Calculated properties

Task: estimate the r2SCAN meta-GGA result for BeZnPb₄Si₄O₁₄ [P-4, No. 81].
Answer: static dielectric constant 17.4

Task: estimate the r2SCAN meta-GGA result for dilute-limit Cu incorporation in PtCo₂Fe [P4/mmm, No. 123].
Answer: solution energy of Cu 0.09 eV, copper solution energy E_sol at saturation 0.26 eV, ΔV per Cu atom 1.1 Å³ and heat of solution at saturation minus that from the element 0.17 eV

Task: estimate the r2SCAN meta-GGA result for LiMoN2 [P63/mmc].
Answer: formation energy per atom -0.65 eV atom⁻¹
In the lab, LiMoN2 (R3) shows a formation enthalpy of -390 kJ/mol (high-temperature calorimetry).

Q: What does r2SCAN meta-GGA give for Zn₂MgCs₂Te₄ [Ibam, No. 72]?
A: The bulk elastic modulus is 19 GPa.

Task: estimate the r2SCAN meta-GGA result for Ni₂MgAs₂ [I4/mmm, No. 139].
Answer: calculated energy gap 0.00 eV

Task: estimate the HSE06 hybrid DFT result for Ta2V3S8 [C2/m].
Answer: calculated E_g^dir 0.82 eV

Q: What does r2SCAN meta-GGA give for Y2ZnF8 [I-4]?
A: The magnetization M is 0.00 μB per atom.

Q: What does r2SCAN meta-GGA give for NbBiNa₂O₆ [R3, No. 146]?
A: The crystal density is 5.41 g/cm3, the E_compound − E_competing phases is 45 meV/atom and the cohesive energy (E_coh) is 4.76 eV atom⁻¹.

Q: What does HSE06 hybrid DFT give for Ti₂RhGaLi₂O₈ [Cmc2₁, No. 36]?
A: The calculated E_g^dir is 3.01 eV.

Task: estimate the r2SCAN meta-GGA result for the (001) surface plane of Cu₄₇PdGe₆ [P1, No. 1].
Answer: surface formation energy 0.64 J/m2

Task: estimate the r2SCAN meta-GGA result for a neutral oxygen monovacancy (V_O) in Ru₂Hg₂O₇ pyrochlore (oxygen-rich environment).
Answer: E_f 1.20 eV

Task: estimate the r2SCAN meta-GGA result for Sr2Al8C7 [R-3m].
Answer: bulk elastic modulus 140 GPa

Task: estimate the HSE06 hybrid DFT result for AlLa₃O₆ [Cmc2₁, No. 36].
Answer: calculated E_g^dir 5.85 eV

Task: estimate the r2SCAN+U result for NiAlO₅As [Pnma, No. 62].
Answer: bulk elastic modulus 159 GPa

Task: estimate the HSE06 hybrid DFT result for Zn₃Li₄S₅ [R3m, No. 160].
Answer: calculated energy gap 3.38 eV

Task: estimate the DD-r2SCANH result for AlSiC₂ [P-3m1, No. 164].
Answer: calculated energy gap 1.76 eV